First-principles data

| compound | symmetry | system | measured | functional | remark | result |
|---|---|---|---|---|---|---|
| TiZrPb₂O₆ | #25 | - | - | DFT (PBEsol) | doubtful | mean electron mass 1.01 electron masses |
| Na₂HCl | #166 | ε_biax = -0.5% in the (101̄0) plane | - | DFT (PBE) | without LO-TO splitting | top optical phonon 655 cm⁻¹ |
| Al₂MgCGe | #156 | - | - | DFT-LDA | - | density of states within about 0.2 eV of the Fermi level 0.183 states/eV per atom |
| BP | - | two-dimensional (2D) nanosheet | - | r²SCAN+rVV10 | - | electron affinity 4.2 eV |
| MnCa₂O₃F | #129 | - | - | PBE+U | - | volume 13 Å³ per atom |
| B20 RuSi | - | ε_biax = -2.25% in the (001) plane | unstrained RuSi (P213): band gap = 0.31 eV (activated resistivity) | HSE06 hybrid DFT | doubtful: the step to a band edge, which was taken from another method's bands, may not hold here | computed band gap 0.5 eV |
| Mg3P2 | P-3m1 | - | - | DFT (PBE) | - | hole mass (harmonic mean over directions) 0.265 m_e |
| hcp Mg | - | - | - | rev-vdW-DF2 | - | density of states within about 0.2 eV of the Fermi level 0.379 states/eV per atom; mean Fermi velocity 9.965 10⁵ m/s; Drude plasma energy (mean over directions) 7.755 eV; Drude plasma energy (in the basal plane) 7.535 eV; Drude plasma energy (along c) 8.177 eV; resistivity times mean free path, ρλ (mean over directions) 9.440 10⁻¹⁶ Ω m² |